Computed values

* SrCaZnGa [Amm2]: SCAN (remark: doubtful: it includes the strain energy of another functional's geometry) formation energy -0.35 eV/atom
* Ga₃InP₂Sb₂ [P4̄m2, no. 115]: LAK volume per atom 27.1 Å^3/atom
* Ni-Co-Pd compound Ni₂Co₃Pd [P6̄m2, no. 187], under biaxial strain of -0.5% in the (112̄0) plane: r²SCAN+rVV10 near-Fermi-level density of states (DOS, window half-width ≈ 0.2 eV) 0.920 states/eV per atom, near-EF spin polarization -69.82 %, largest local magnetic moment (spin contribution) 2.028 Bohr magnetons, strain energy per atom 0.569 meV per atom, mean in-plane stress σ∥ (positive = tensile) -1.685 GPa
* Sc-Zr-Sn compound ScZr₄Sn [Cmmm, no. 65]: GGA-PBEsol near-Fermi-level density of states (DOS, window half-width ≈ 0.2 eV) 1.141 states/eV per atom, Voigt–Reuss–Hill shear modulus 37.51 GPa, aggregate Young's modulus Y (VRH) 98.98 GPa, Poisson's ratio (Hill) 0.319, longitudinal acoustic velocity (polycrystalline average) 4.605 km s⁻¹, transverse wave speed cT in a polycrystalline solid 2.372 km s⁻¹
* silver cadmium tin sulfide (Ag₂CdSnS₄) [Pm, no. 6]: r²SCAN+rVV10 volume per atom 24.4 Å^3/atom
* Sb₂S₂Se [R3̄m, no. 166], under biaxial strain of -2.25% in the (0001) plane: TASK calculated smallest direct gap 1.219 eV; vs measured: Sb2S2Se (alloy, Pnma): band gap 1.42 eV (film, optical transmission)
* calcium lanthanum telluride (CaLa₂Te₃) [P3̄m1, no. 164]: vdW-DF-C09 near-Fermi-level density of states (DOS, window half-width ≈ 0.2 eV) 0.473 states/eV per atom
* Mo-Cu-Rh compound Mo₂CuRh [I4/mmm, no. 139]: MACE-MPA-0 (machine-learned potential) lowest optical phonon frequency at Γ (imaginary shown as negative) 113.9 cm⁻¹